First-principles data

At the r²SCAN+U level, CsFeF4 [P4/mmm] shows a mass density of 4.31 g/cm³ and a ΔE vs. competing phases of -12 meV/atom.

At the r²SCAN+rVV10 level, Sb2Te2Se [R-3m] shows a mass density of 6.22 g/cm³, a ΔE vs. competing phases of 34 meV/atom, a cohesive energy per atom of 2.82 eV atom⁻¹ and a N(EF) of 0.01 per eV per atom.

According to hybrid DFT (HSE06), TlCoPt3O8 [R-3m] has a calculated band gap of 3.3 eV.

At the hybrid DFT (HSE06) level, half-Heusler LiMgSb [F-43m] shows a calculated band gap of 1.7 eV.

At the DFT (r2SCAN) level, RhVO4 [I4_1md] shows a r2SCAN-calculated ε_inf of 15.60.

According to r²SCAN+U, Cs4NiO5 [P-1] (remark: the magnetic order is undecided) has a maximum on-site magnetic moment of 0.82 μ_B, a magnetization of 0.05 T and a min(E_non-FM) − EFM of 0.0 meV per magnetic atom.

At the DFT (PBE) level, TlS [I4/mcm] shows a volume of 28 A^3/atom. As measured, it has a volume of 25.76 Å³/atom (diffraction).

At the DFT (r2SCAN) level, α-TeO2 [P41212] shows a bulk modulus B of 40 GPa. Experimentally, it has a bulk modulus of 43.22 GPa (tetragonal, 298 K, isothermal, Hill average from single-crystal constants, ultrasonic pulse).

At the hybrid DFT (HSE06) level, CuRe2O8 [C2/m] shows a calculated minimum direct band gap of 4.13 eV.

At the DFT (PBE) level, LaCo2 [P6/mmm] shows a total magnetic moment per atom of 0.0 μB per atom.

At the r²SCAN+U+rVV10 level, Na3Ag2V3F22 [P-1] shows a calculated band gap of 0.4 eV.

According to the learned potential PET-MAD, at its own relaxed structure and not DFT's, Cu2AuZn [P4/nmm] has a V0 (MLIP-relaxed structure) of 13.65 A^3/atom, a formation energy from a machine learning potential at its own optimized geometries of -0.087 eV atom⁻¹ and an energy relative to competing phases from a machine-learning potential at its own optimized geometries of 38 meV/atom.